First-principles data

Ag6AsPS6 (R3, rhombohedral); DFT-PBEsol; calculated band gap Eg 0.9 eV
C3H6Cl6Si3 (P-1, triclinic), at a pressure of 2 GPa; DD-RSH-CAM; calculated band gap Eg 8.3 eV
PbGe3S4 (Pmmm, orthorhombic); hybrid DFT (HSE06); calculated band gap Eg 0.0 eV
Sr2Ta2O7 (strontium pyrotantalate) (Cmc2_1, orthorhombic), uniaxial strain ε = +0.75% along [010]; hybrid DFT (HSE06); calculated band gap Eg 4.4 eV; vs lab value: unstrained Sr2Ta2O7 (Cmcm): band gap = 4.6 eV